formula; space group; case; theory; remark; result; experiment
RbLiMg3O4; Cm; -; SevenNet-0+D3(BJ) (machine-learned potential); -; "shear modulus (Hill average) 41.12 GPa; Young's modulus (Hill average) 103.4 GPa; Poisson's ratio (Hill average) 0.257; longitudinal speed of sound in a polycrystal 6.147 km/s; transverse speed of sound in a polycrystal 3.515 km/s; elastic Debye temperature 498.2 K"; -
Si3C; P3m1, trigonal; at 20 GPa; SCAN; doubtful: the cell's symmetry or starting geometry may have kept it from a lower structure; volume 11.8 Å³ per atom; -
Sn2Pb2MgTe5; Imm2, orthorhombic; -; TM; -; energy of formation -0.43 eV per atom; -
ZnMg3O4; P-6m2, hexagonal; +3% [11-20] uniaxial strain; DFT (r2SCAN); -; volume 11.1 Å³ per atom; -
TiZr4NbN6; P4mm, tetragonal; -; DFT (r2SCAN); -; volume 11.5 Å³ per atom; -
In2LiSbTe2; I-4m2, tetragonal; -; DFT (PBEsol); -; energy of formation -0.40 eV per atom; -
B1 CsF; -; under biaxial strain of +2.25% in the (001) plane; DFT (PBEsol); -; lowest optical phonon at the zone centre (negative if imaginary) 87.56 cm⁻¹; -
CaB2GeO6; R-3, rhombohedral; -; B3LYP; -; "calculated smallest direct gap 6.934 eV; shear modulus (Hill average) 73.05 GPa; Young's modulus (Hill average) 185.4 GPa; elastic constant C11 326.4 GPa; elastic constant C12 92.51 GPa; elastic constant C13 70.52 GPa"; -
VF5; P4/n; at 3 GPa; vdW-DF2; -; calculated band gap 3.00 eV; -
PdFe7; R-3m, rhombohedral; -; EAM (force field); -; bulk modulus 177 GPa; -
ZrOSe; P4/nmm, tetragonal; with the lattice vectors of ZrOS; DFT (r2SCAN); -; calculated band gap 0.66 eV; -
SnSr6O8; Fm-3m, cubic; -; hybrid DFT (HSE06); -; calculated band gap 3.97 eV; -
Bi2SnPd; Cmmm, orthorhombic; -; r2SCAN+SOC; doubtful; mean Fermi velocity 7.753 10⁵ m/s; -
BaPdZn2Al; Imm2; at 2 GPa; vdW-DF-cx; -; calculated band gap 0.00 eV; -
RhAg2KF6; R-3, rhombohedral; -; PET-MAD-S 1.6+D3(BJ) (machine-learned potential); -; energy of formation -1.83 eV per atom; -
CoV3Hf2; R-3m, rhombohedral; -; DFT (r2SCAN); -; "resistivity from phonons at 300 K (in the basal plane) 37.93 μΩ cm; resistivity from phonons at 300 K (along c) 28.29 μΩ cm; electron-phonon coupling constant λ 0.227; electrons' mean free path at 300 K 7.987 nm"; -
ZnCd4SSeTe3; Cm; -; DFT (r2SCAN); without LO-TO splitting; top optical phonon 260 cm⁻¹; -
GaS; R-3m, rhombohedral; -; r2SCAN+rVV10; -; volume 21.6 Å³ per atom; GaS (P63/mmc): volume = 21.57 Å³/atom (diffraction)
NbHfScO6; P-31c, trigonal; -; HSE06+BSE; -; "binding energy of the lowest direct exciton 0.844 eV; energy of the lowest bright exciton 4.030 eV; refractive index at 589 nm with excitons 2.281"; -
Ru3Si; Fm-3m; -; DFT (r2SCAN); -; "density 10.16 g/cm³; mean distance to the nearest neighbour 2.601 Å; lattice constant a 6.006 Å; mean distance from the Ru site to its 8 nearest neighbours 2.601 Å"; -
Bi2Sr2Ba2O; I4/mmm, tetragonal; -; DFT (PBEsol); doubtful; "mean electronic relative permittivity 11.10; long-wavelength refractive index (mean over directions) 3.331"; -
Al4NAs3; Amm2, orthorhombic; under biaxial strain of +1% in the (001) plane; DFT (r2SCAN); -; calculated band gap 0.00 eV; -
CdLa2Ba; P4mm, tetragonal; -; WC; -; density of states within about 0.2 eV of the Fermi level 1.199 states/eV per atom; -
Cs2Rb2OBr2; I4/mmm, tetragonal; -; MACE-MPA-0 (machine-learned potential); without LO-TO splitting; top optical phonon 244 cm⁻¹; -
VH4O2Cl2; C2/m, monoclinic; -; DFT (r2SCAN); not the ground state; energy of formation -1.29 eV per atom; -
ferroelectric TaLiO3; R3c, rhombohedral; +1.5% [0001] uniaxial strain; hybrid DFT (HSE06); -; calculated band gap 4.86 eV; unstrained TaLiO3 (R3c): band gap = 4.7 eV
SnHgAg2S4; I-42m, tetragonal; -; optB88-vdW; without LO-TO splitting; top optical phonon 302 cm⁻¹; -
V4Ta; I4/m, tetragonal; -; WC; -; density of states within about 0.4 eV of the Fermi level 1.581 states/eV per atom; -
Nb4Hf; Fmmm, orthorhombic; -; SOGGA; -; density of states within about 0.4 eV of the Fermi level 1.380 states/eV per atom; -
Ag2Au3Ba; P6/mmm, hexagonal; -; hybrid DFT (HSE06); -; bulk modulus 73 GPa; -
Zn3SnTe4; I-42m; -; PET-OMat-S (machine-learned potential); without LO-TO splitting; top optical phonon 168 cm⁻¹; -
ZnMg5SSe2Te3; Pm, monoclinic; -; PBEsol+D3(BJ); doubtful: it includes the strain energy of another functional's geometry; energy of formation -0.88 eV per atom; -